First-principles data

Formula, Space group, Case, Method, Remark, Result, expt.
Ag₃PS₄ (silver thiophosphate), Pmn2₁, (110) facet, r2SCAN+rVV10, perhaps lowered by a distortion, surface energy 0.34 J/m2, -
Cs2Sr(CO3)2, R-3m, -, rev-vdW-DF2, -, density 4.17 g/cm³; energy above competing phases 10 meV/atom, -
Sn₄SbTe₃, R-3m, spin-orbit: if heavy, "the Boltzmann equation for a metal (on r2SCAN's electron-phonon coupling, with PBEsol's spin-orbit correction)", -, "phonon-limited resistivity at 300 K 59.78 μΩ cm; phonon-limited resistivity at 300 K along the best direction in r2SCAN, with any correction for spin-orbit coupling 58.63 μΩ cm; ratio of the highest to the lowest resistivity by direction in r2SCAN, with any correction for spin-orbit coupling 1.03; mean free path of electrons at 300 K in r2SCAN, with any correction for spin-orbit coupling 4.6 nm; Drude lifetime of the electrons at 300 K in r2SCAN, with any correction for spin-orbit coupling 5.2 fs; resistivity at 300 K of a square wire 8 nm wide in r2SCAN, with any correction for spin-orbit coupling 89.8 μΩ cm", -
Cu₃Ta₂O₈, P-1, -, r2SCAN+U, -, shear modulus 59 GPa; Young's modulus 153 GPa, -
MnIn₆Bi₂, Amm2, -, r2SCAN+rVV10, -, formation energy 0.05 eV/atom, -
hafnium lead carbide MAX phase, -, -, r²SCAN, -, shear modulus 83 GPa; Young's modulus 207 GPa, -
NaMnSi₂O₆ pyroxene, -, -, r2SCAN+U, -, largest atomic moment 3.34 μB; magnetisation 0.44 T; lead of parallel spins over the best other order 2 meV per magnetic atom, -
ScSiH, Cmcm, -, r²SCAN, -, bulk modulus 100 GPa, -
Sr2ZnSi3, Fmmm, -, r²SCAN, -, formation energy -0.51 eV/atom, -
Ti₃RhC₂ (0001) surface, P6₃/mmc, -, r²SCAN, -, surface energy 2.25 J/m2, -
TiTcB₂, Pnma, -, r²SCAN, -, formation energy -0.69 eV/atom, -
Sr₂Pt₈P (010) surface, Amm2, -, r²SCAN, -, surface energy 1.52 J/m2, -
Ga₂O₃ (gallium oxide), C2/m, -, "a learned potential, quasi-harmonic to first order, on a structure that the potential relaxed and DFT didn't", -, mean linear thermal expansion at 300 K by a learned potential 4.7 10⁻⁶/K; mean linear thermal expansion from 300 to 1000 K by a learned potential 6.1 10⁻⁶/K; mean Grüneisen parameter at 300 K by a learned potential 0.91; thermal pressure coefficient at 300 K by a learned potential 2.59 MPa/K, "Ga2O3 (α (corundum), R-3c): linear thermal expansion coefficient 11 10⁻⁶/K (powder, along c)"
zinc-blende GaP, F-43m, -, Boltzmann equation in r2SCAN, -, "ratio of the best direction's lattice thermal conductivity to the worst's at 300 K by the Boltzmann equation in r2SCAN 1.00; lattice thermal conductivity in its worst direction at 300 K by the Boltzmann equation in r2SCAN 102.06 W/(m K); mean width of the phonons, as a share of their frequency, in r2SCAN at 300 K 0.6 %; mean lattice thermal conductivity at 300 K by the Boltzmann equation in r2SCAN 102.06 W/(m K)", "thermal conductivity 77 W/(m K) (300 K, handbook value)"
CuCo2SiO5, C2/m, -, r2SCAN+U, -, calculated band gap 1.58 eV, -
CdGaON, Pca2₁, carriers: holes, "HSE06 with spin-orbit coupling where it matters, at 300 K", -, density-of-states mass of the holes in HSE06 1.83 mₑ, -